formula & symmetry & case & measured & theory & result \\
\hline
γ-FeSi$_{2}$ & - & double counting: fixed, kelvin: 600 & FeSi2 (β, Cmce): band gap = 0.85 eV (direct, approximate) & r²SCAN+DMFT at 600 K with a fixed double counting, paramagnetic & paramagnet's gap by DMFT 0.0 eV \\
monoclinic As$_{2}$Zn & - & - & band gap = 0.92 eV & HSE06, with r²SCAN's spin-orbit correction & theoretical band gap in the cell 0.92 eV \\
C$_{6}$Cr$_{23}$ & Fm$\bar{3}$m & - & density = 6.99 g/cm³ (X-ray density) & DFT-PBEsol & density 7.42 g/cm³; energy above competing phases -6 meV/atom; states at Fermi level 0.66 per eV per atom \\
Ru$_{5}$Si$_{4}$W(1 0 3) slab & P4/mmm & - & - & DFT-r2SCAN & surface energy 2.41 J/m² \\
S & P3221 & - & - & DFT-HSE06 & theoretical least direct gap 3.12 eV \\
As$_{2}$Mg$_{2}$Zn & P3m1 & - & - & DFT-r2SCAN & density 4.39 g/cm³; energy above competing phases 8 meV/atom; cohesive energy 2.73 eV/atom \\
CeNa$_{2}$O$_{3}$ & C2/c & - & - & DFT-r2SCAN & theoretical band gap 2.64 eV \\
GeNa$_{2}$Zn & Cmcm & - & volume = 23.45 Å³/atom (167 K, diffraction) & DFT-r2SCAN & volume 22.8 Å³ per atom \\
AlO$_{3}$Rb$_{3}$ & C2/m & - & - & DFT-r2SCAN & net moment 0.00 μB per atom \\
CuNaS$_{2}$ & Pnnm & - & - & r²SCAN+rVV10 & theoretical band gap 0.97 eV \\
MnRh$_{4}$Sn$_{6}$(2 2 $\bar{1}$) slab & I$\bar{4}$2m & - & - & DFT-r2SCAN & surface energy 1.11 J/m² \\
Ir$_{2}$SiY$_{2}$(1 0 0) slab & C2/c & - & - & DFT-r2SCAN & surface energy 1.54 J/m² \\